BaPbZr₂O₆ (Amm2, #38) (+1.5% biaxial strain in the (001) plane) was studied in GGA-PBEsol, where its E(ε) − E(0) equals 5.491 meV per atom and its avg. in-plane stress (+ = tension) equals 4.157 GPa.

Within LDA, delta-WN (P6̄m2, #187) is found to have a volume of 10.0 Å³ per atom. Experimentally, it has a volume of 10.23 Å³/atom (diffraction).

Ga₂NP (Cm, #8) (+1% uniaxial strain along [100]) was studied in PET-OMat-S (machine-learned potential), where its volume equals 16.0 Å³ per atom.

Within LDA, RbPbBr₃ (Pm3̄m, #221) (on the lattice of RbCdBr3) is found to have a computed bandgap of 0.39 eV.

A two-dimensional crystal of ordered HfS₀.₂₅Se₀.₂₅Te₁.₅ was studied in GGA-PBE (remark: doubtful), where its vacuum work function equals 4.81 eV.

Within HSE06@PBE, a two-dimensional crystal of Sb₂S₃ is found to have an electron affinity (EA) of 5.01 eV.

Within PET-MAD-S 1.6 (machine-learned potential), orthorhombic CsPbCl₃ (Pnma, #62) is found to have an E_f of -1.79 eV/atom.

Within r2SCAN+rVV10, ordered MoSe₀.₅Te₁.₅ (Imm2, #44) (remark: doubtful: it includes the strain energy of another functional's geometry) is found to have an E_f of -0.40 eV/atom.

Within optB86b-vdW, AgAlO₂ (P4/mmm, #123) (on the lattice of AgGaO2) is found to have a ⟨v_F⟩ of 2.075 10⁵ m/s.

Within GGA-PBEsol, Co₂Pd (P3̄m1, #164) (-1% biaxial strain in the (0001) plane) is found to have a lattice strain Δd/d_0 of the (0001) planes of 0.671 %.

Within GGA-PBEsol, a sheet of WTe2 (+2% biaxial strain in its plane) (remark: without LO-TO splitting) is found to have a highest phonon wavenumber at q = 0 (without LO–TO splitting) of 245 cm⁻¹.

bilayer Ruddlesden-Popper Sr₃Mo₂O₇ (+2% biaxial strain in the (001) plane) was studied in LAK, where its average DOS within approximately ±0.4 eV of the Fermi level equals 0.365 states/eV per atom.

Within r²SCAN, Pb₄Bi₂PN (Amm2, #38) is found to have an E_f of 0.28 eV/atom.

SnSi7 (Pm) (+0.5% biaxial strain in the (001) plane) was studied in GGA-PBEsol, where its maximum distance from Si to its first-shell neighbors equals 2.576 Å and its lattice strain Δd/d_0 of the (001) planes equals -0.319 %.

PbSnHf₂O₆ (P4/mmm, #123) was studied in HSE06@PBE, where its computed direct band gap equals 3.067 eV.

ordered In₀.₅Sc₀.₅N (P3m1, #156) was studied in HSE, where its computed bandgap equals 2.36 eV.

KAg2I3 (Cmcm) was studied in SevenNet-0 (machine-learned potential), where its volume equals 39.9 Å³ per atom.

Within GGA-PBEsol, Pb2BiVO6 (P4/mmm) (remark: not the ground state) is found to have a total magnetic moment per atom of 0.10 μB/atom.

A two-dimensional crystal of HfNbS₄ was studied in WC, where its average DOS within approximately ±0.2 eV of the Fermi level equals 0.402 states/eV per atom.

Within SevenNet-0 (machine-learned potential), RuNiGe₂ (P4/mmm, #123) (+1.5% biaxial strain in the (001) plane) (remark: without LO-TO splitting) is found to have a highest phonon wavenumber at q = 0 (without LO–TO splitting) of 194 cm⁻¹.

Within SevenNet-0+D3(BJ) (machine-learned potential), cubic perovskite YAlO₃ is found to have a lowest optical phonon frequency at Γ (imaginary shown as negative) of -63.69 cm⁻¹.

D022 VAl3 (I4/mmm) (+3.6% biaxial strain in the (001) plane) was studied in LDA, where its average DOS within approximately ±0.2 eV of the Fermi level equals 0.275 states/eV per atom, its ⟨v_F⟩ equals 1.872 10⁵ m/s, its E(ε) − E(0) equals 34.21 meV per atom and its avg. in-plane stress (+ = tension) equals 10.05 GPa.

NiFe (Pm-3m) was studied in PW91 (remark: doubtful: it includes the strain energy of another functional's geometry), where its E_f equals 0.07 eV/atom.

Ba₄Cu₂O₃S₃ (Cm, #8) was studied in r2SCAN+D4, where its volume equals 21.6 Å³ per atom.

Within PET-OMAD-S (machine-learned potential), CdHgSSe (P3m1) is found to have a lowest optical phonon frequency at Γ (imaginary shown as negative) of 19.75 cm⁻¹.

Within GGA-PBE, B20 NiSi (-4.5% uniaxial strain along [111], other dimensions held) is found to have an E(ε) − E(0) of 21.94 meV per atom and a uniaxial stress σ (positive in tension) of -13.63 GPa.

Within MACE-MPA-0 (machine-learned potential), MoSiC₂ (P6₃mc, #186) (-1% biaxial strain in the (0001) plane) is found to have a lowest optical phonon frequency at Γ (imaginary shown as negative) of 80.36 cm⁻¹.

GeS₂ (Pa3̄, #205) (on the lattice of SnS2) was studied in HSE03, where its computed bandgap equals 0.00 eV. Experimentally, unstrained GeS2 (amorphous) has an optical gap of 3.15 eV.

Within PET-MAD-S 1.6 (machine-learned potential), α-Ti (+1.6% biaxial strain in the (0001) plane) is found to have an E(ε) − E(0) of 5.699 meV per atom and an avg. in-plane stress (+ = tension) of 3.244 GPa.

Within GGA-PBE, FePb₂TaS₆ (Fm3̄m, #225) is found to have an average DOS within approximately ±0.2 eV of the Fermi level of 0.609 states/eV per atom, a spin polarization near the Fermi level of -33.19 % and a maximum local spin moment of 3.207 μB.

Within GGA-PBE, Cr₃Si (Pm3̄n, #223) is found to have a volume of 11.5 Å³ per atom. Experiment gives it a volume of 11.81 Å³/atom (diffraction).

Ga4TeSe2S (P3m1) (P3m1 order with 12% unlike pairs) was studied in PBE+D3(BJ), where its E_f equals -0.51 eV/atom.